Calculated properties

Fe, (001) slab, approx. thickness 14 Å, Cu instead of the outermost Fe
functional: PBE
remark: doubtful
net magnetization: 0.58 μB/atom

YSc2InN4(100) surface [No. 119], d_slab = 4.6 Å
functional: PBEsol
valence band maximum below the vacuum level: 3.61 eV

Ti2NbN3 [I4/mmm], (110) surface, 4.3 Å film
functional: PBEsol
surface energy γ: 1.44 J/m^2

rhombohedral Bi(11-20) surface [No. 166], d_slab = 11.3 Å
functional: PBEsol
theoretical bandgap: 0.00 eV
observed: bulk Bi (R-3m): smallest direct gap 0.01 eV (semimetal, gap at L point, approximate)

WMo3N2 [Imm2], (100) surface, 8.4 Å film
functional: PBE
workfunction: 4.00 eV

TiMoS4 [P-6m2], P substituting for S (next to 3 Mo), 1 in 16
functional: MACE-MPA-0 (machine-learned potential)
remark: doubtful: it includes the strain energy of another functional's geometry
substitutional energy: 1.29 eV

MgZnCd2O4 [No. 38]
functional: PBEsol
hole conductivity effective mass (directional harmonic mean): 0.255 m0
G_Hill: 26.54 GPa
polycrystalline Young's modulus (Hill): 74.03 GPa
largest normal-mode wavenumber at the simulation cell's Brillouin-zone center: 517.7 cm⁻¹
ΔE_mix vs. Amm2 MgZn3O4 and Amm2 MgCd3O4: 3.402 meV/atom
Hill-averaged Poisson ratio: 0.395

TaNbC [P3m1]
functional: AM05
average DOS within approximately ±0.4 eV of the Fermi level: 0.370 states/eV per atom

RuCu4Al10 [R-3m], Cd substituting for Al (site 5 of 5), 3.33% Cd
functional: PBEsol
unit-cell parameter a: 4.065 Å
cell length c: 50.42 Å
avg. dopant–NN distance (4 neighbors): 2.594 Å
ΔV_atom/V_atom: 0.912 %

Ca2H2ClBr [P4mm], S substituting for Cl, 1 in 4
functional: PBE+D4
total spin moment per cell: 1 μB
max. atomic spin moment ms: 0.391 μB

TaS2 [No. 166], 2D sheet, 1 monolayer
functional: PBE+D3(BJ)
cleavage energy Ecl: 0.53 J/m^2

TiVO3 [No. 161], neutral Ti(V), 40 atoms per supercell
functional: AM05
remark: not the ground state
total spin moment per cell: 14.92 μB
max. atomic spin moment ms: 1.909 μB

rock-salt YbS(001) surface [No. 225], d_slab = 8.5 Å
functional: r²SCAN
workfunction: 2.31 eV

LuFe2 [No. 227], neutral H(i), 24 atoms per supercell
functional: PBEsol
average DOS within approximately ±0.4 eV of the Fermi level: 0.850 states/eV per atom
spin polarization ratio near the Fermi energy: -1.12 %
total spin moment per cell: 22.83 μB
max. atomic spin moment ms: 1.736 μB

Pt(110) surface, d_slab = 4.2 Å
functional: PBE
avg. NN distance rNN: 2.667 Å
film thickness t from the outermost nuclear positions: 2.621 Å
shortest interatomic distance: 2.621 Å

LiF2H [No. 166], S(F), 1 out of 16
functional: PBE
unit-cell parameter a: 3.113 Å
cell length c: 13.61 Å
d_avg (doped site to nearest atom): 1.449 Å
ΔV_atom/V_atom: 7.857 %

GeSi2N4 [P21/m]
functional: LDA
remark: doubtful: it includes the strain energy of another functional's geometry
formation energy per atom: -1.11 eV/atom

Mg3SnGe2Si2N8 [No. 1]
functional: PBE
cell volume per atom: 12.2 Å³ per atom

GeSb2Te4 [No. 160], 2D sheet, layer count 2
functional: rev-vdW-DF2
remark: doubtful
workfunction: 5.29 eV

CdHgTe2 [Pmc21], (110) surface, 11.9 Å film
functional: r²SCAN
valence band maximum below the vacuum level: 5.31 eV

LiBSe2(11-20) surface [No. 156], d_slab = 3.5 Å
functional: HSE06@PBE
valence band maximum below the vacuum level: 6.24 eV

K3B2Nb3O12 [No. 189]
functional: PBE
unit-cell parameter a: 8.893 Å
cell length c: 3.931 Å
observed: a = 8.779, c = 3.983 Å (diffraction)

ScTaMo4 [No. 216]
functional: WC
formation energy per atom: -0.03 eV/atom

ordered Si0.5Ge0.5 [No. 51], -1.2% in-plane biaxial strain, (100)-oriented (pseudocubic {110})
functional: PBE0@PBE
theoretical widest band gap in the vicinity of the Fermi level: 1.478 eV
theoretical energy gap between occupied and unoccupied states: 1.478 eV
observed: Si0.5Ge0.5 (alloy, amorphous): optical gap 1.43 eV (film, hydrogenated a-Si,Ge:H, about 50 at.% Ge, magnetron sputtered, Tauc plot)

KNO3-IV(010) surface, d_slab = 5.3 Å
functional: LDA
valence band maximum below the vacuum level: 6.25 eV

HfTe2, P(Te) in a sheet, 1 out of 24
functional: PBE
workfunction: 4.91 eV

stishovite (SiO2), (110) facet, d_slab = 11.9 Å
functional: PBE
valence band maximum below the vacuum level: 7.96 eV
observed: SiO2 (amorphous): ionisation energy 9.4 eV

Ni4InSb(11-20) surface [No. 187], d_slab = 6.4 Å
functional: PBE
workfunction: 4.56 eV

GaS [No. 166], 2D sheet, layer count 3
functional: PBE+D3
valence band maximum below the vacuum level: 5.79 eV
observed: GaS (P63/mmc): ionisation energy 6.5 eV

Ge2SbGaTe5 [P3m1], Si substituting for Sb, 1 in 4
functional: optB88-vdW
remark: doubtful: it includes the strain energy of another functional's geometry
substitutional energy: 0.59 eV

1T-SnSe2, 2D sheet, 1 monolayer
functional: HSE03
theoretical bandgap: 1.23 eV
observed: bulk SnSe2 (1T layered hexagonal (trigonal), P-3m1): band gap 1.0 eV (optical absorption)

ordered CdS0.5Se0.5 [No. 156]
functional: PBEsol
cell volume per atom: 26.5 Å³ per atom